Computed values

1. cubic F12KPd4 (Im-3): r2SCAN maximum local magnetic moment 0.71 μ_B, magnetic polarization J 0.00 T, magnitude of the spin polarization at the Fermi level 0.00 %, energy advantage of parallel spin alignment over the best alternative arrangement -13 meV per magnetic atom
2. tetragonal Al4CeCoSi2 (P4/mmm): r2SCAN (remark: the magnetic order is undecided) maximum local magnetic moment 0.90 μ_B, magnetic polarization J 0.00 T, magnitude of the spin polarization at the Fermi level 0.00 %, energy advantage of parallel spin alignment over the best alternative arrangement -2 meV per magnetic atom
3. Fe7InN2 (Fm-3m): r2SCAN maximum local magnetic moment 3.21 μ_B, magnetic polarization J 1.80 T, magnitude of the spin polarization at the Fermi level 79 %, energy advantage of parallel spin alignment over the best alternative arrangement 50 meV per magnetic atom
4. orthorhombic Co2Tb2Tl (Cmmm): r2SCAN (remark: 4f moments left out) maximum local magnetic moment 1.54 μ_B, magnetic polarization J 0.00 T, magnitude of the spin polarization at the Fermi level 0.00 %, energy advantage of parallel spin alignment over the best alternative arrangement -33 meV per magnetic atom
5. rhombohedral O3TiV (R-3): r²SCAN+U maximum local magnetic moment 2.06 μ_B, magnetic polarization J 0.00 T, energy advantage of parallel spin alignment over the best alternative arrangement -211 meV per magnetic atom
6. tetragonal Mn7O12Si (I41/acd): r²SCAN+U maximum local magnetic moment 4.21 μ_B, magnetic polarization J 1.61 T, energy advantage of parallel spin alignment over the best alternative arrangement 17 meV per magnetic atom
7. orthorhombic Ga3Sc4Zn (Amm2): r2SCAN (remark: the magnetic order is undecided) maximum local magnetic moment 0.18 μ_B, magnetic polarization J 0.10 T, magnitude of the spin polarization at the Fermi level 11 %
8. monoclinic CN2Y6 (C2/m): r²SCAN+rVV10 maximum local magnetic moment 0.13 μ_B, magnetic polarization J 0.00 T, magnitude of the spin polarization at the Fermi level 0.00 %
9. tetragonal CaMg30O32V (P4/mmm): r²SCAN+U (remark: the magnetic order is undecided) maximum local magnetic moment 2.22 μ_B, magnetic polarization J 0.06 T, energy advantage of parallel spin alignment over the best alternative arrangement 0.0 meV per magnetic atom
10. orthorhombic CoLa6Sn2 (Amm2): r2SCAN maximum local magnetic moment 1.57 μ_B, magnetic polarization J 0.00 T, magnitude of the spin polarization at the Fermi level 0.00 %, energy advantage of parallel spin alignment over the best alternative arrangement -7 meV per magnetic atom
11. cubic GaSe4Ta4Te4 (F-43m): r²SCAN+rVV10 (remark: the magnetic order is undecided) maximum local magnetic moment 0.13 μ_B, magnetic polarization J 0.03 T, magnitude of the spin polarization at the Fermi level 75 %, energy advantage of parallel spin alignment over the best alternative arrangement 3 meV per magnetic atom
12. Fe2AlO2(BO3) (Pbam): r²SCAN+U (remark: the magnetic order is undecided) maximum local magnetic moment 3.40 μ_B, magnetic polarization J 0.55 T, energy advantage of parallel spin alignment over the best alternative arrangement -14 meV per magnetic atom
13. Ni4As3Se5 (R3): r²SCAN+rVV10 maximum local magnetic moment 0.58 μ_B, magnetic polarization J 0.04 T, magnitude of the spin polarization at the Fermi level 3 %, energy advantage of parallel spin alignment over the best alternative arrangement -13 meV per magnetic atom
14. LiLa2RuO6 (P21/c): r2SCAN maximum local magnetic moment 1.55 μ_B, magnetic polarization J 0.00 T, energy advantage of parallel spin alignment over the best alternative arrangement -16 meV per magnetic atom [measured: ordered moment = 2.2 μB (for Ru, give or take 0.2, by neutron diffraction)]
15. trigonal K3O8V3 (P-3m1): r2SCAN maximum local magnetic moment 1.41 μ_B, magnetic polarization J 0.00 T
16. CrAu4 (I4/m): r2SCAN maximum local magnetic moment 3.78 μ_B, magnetic polarization J 0.00 T, magnitude of the spin polarization at the Fermi level 0.00 %, energy advantage of parallel spin alignment over the best alternative arrangement -98 meV per magnetic atom [measured: ordered moment = 3.2 μB (Au4X structure, for Cr, literature magnetic measurement)]